Formula; Space group; lab value; Method; ΔEf [eV atom⁻¹]
In₅Al₇N₇; P3m1; -; r²SCAN; -1.15
CdI2-type platinum dioxide; -; PtO2 (phase not stated): formation enthalpy -133.98 kJ/mol, or -0.46287 eV/atom (298 K); r2SCAN+rVV10; -0.60
Dy3CdO2(BH4)2Br4F; P3; -; r²SCAN; -1.50
ScMoO₃; Pnma; -; r²SCAN; -2.72
1T-molybdenum disulfide; -; MoS2 (2H, P63/mmc): formation enthalpy -276.14 kJ/mol (298 K); r2SCAN+D4; -0.70
CsCl-type TaMo; -; -; r²SCAN; -0.20
Pt₅Ag₄B; P31m; -; r²SCAN; -0.12
Cs2AgNbS4; Fddd; -; r2SCAN+rVV10; -1.24
La₄NiAg; F4̄3m; -; r²SCAN; -0.19
CuHgSI; Pna21; -; r2SCAN+rVV10; -0.27
strontium pyroniobate; P4₁2₁2; -; r2SCAN+rVV10; -3.18
Ba2Zr7O16; R-3; -; r²SCAN; -3.66
NaBa₇Sr₁₆Fe₁₆N₃₂; Pm; -; r²SCAN; -0.64
zinc silicate-V; Imma; Zn2SiO4 (willemite, R-3): formation enthalpy -1644 kJ/mol (298 K); r²SCAN; -2.18
Sr2CeIrO6; P21/c; -; r2SCAN+U; -2.71
Ru₂HfGa; R3̄m; -; r²SCAN; -0.64
dicobalt nitride; Pnnm; -; r²SCAN; 0.19
KAl₇Si₂F₃₀; P3̄; -; r²SCAN; -3.71
CdGa₄Sb₄Se; R3m; -; r2SCAN+rVV10; -0.30
Li₈NiMn₃O₁₂; P2; -; r2SCAN+rVV10; -2.15
InS; C2/m; InS (Pnnm): formation enthalpy -138.1 kJ/mol (298.15 K); rev-vdW-DF2; -0.51
calcium tetrafluoroborate; I4₁/acd; -; r²SCAN; -3.39
Cu3SbSe4; I-42m; formation enthalpy -178 kJ/mol (at 298 K, by electromotive force measurements); r2SCAN+rVV10; -0.22
Ti₄GaC₃ MAX phase; -; -; r²SCAN; -0.94